Within HISS, monoclinic Ni-Au-Al compound Ni7AuAl4 (No. 6) is found to have a cell volume per atom of 12 Å3/atom.
MoSi2-type Cr2Al (+0.5% [001] uniaxial strain) was studied in r2SCAN+rVV10, where its cell volume per atom equals 12 Å3/atom.
hexagonal Fe-Pb compound FePb (No. 191) (parallel spin alignment) was studied in optPBE-vdW, where its cell volume per atom equals 21 Å3/atom.
cubic tantalum (No. 223) was studied in DFT (LDA), where its cell volume per atom equals 18 Å3/atom. Measurements on Ta (P-421m) find a volume of 18.41 Å³/atom (diffraction).
tetragonal Ti-Ru compound Ti5Ru3 (No. 123) was studied in HISS, where its cell volume per atom equals 15 Å3/atom.
rhombohedral Sc-Pt-Ni-Al compound Sc4PtNi2Al (No. 166) was studied in SG4, where its cell volume per atom equals 17 Å3/atom.
Within r2SCAN+D3(BJ), monoclinic arsenic selenide (No. 12) is found to have a cell volume per atom of 24 Å3/atom. As measured, it has a volume of 23.13 Å³/atom (diffraction).
TaRhAu (I4mm) was studied in DFT-PBEsol, where its cell volume per atom equals 16 Å3/atom.
Within HSE06+D3, CB4Cl6O (R3m) is found to have a cell volume per atom of 23 Å3/atom. Experimentally, CB4Cl6O (R3m) has a volume of 22.69 Å³/atom (292 K, diffraction).
Within PET-OMat-S (machine-learned potential), monoclinic ordered Sr0.75Ca0.25Ag2 (No. 5) (2 GPa) is found to have a cell volume per atom of 25 Å3/atom.
tetragonal gallium platinum nickel nitride Ga2PtNiN (No. 123) (10 GPa) was studied in DFT (r2SCAN), where its cell volume per atom equals 12 Å3/atom.
monoclinic Sb2AsS2 (No. 12) (under biaxial strain of +4.5% in the (100) plane) was studied in r2SCAN+D3(BJ), where its cell volume per atom equals 26 Å3/atom. When unstrained Sb2AsS2 (C2/m) is measured, the volume is 24.04 Å³/atom (diffraction).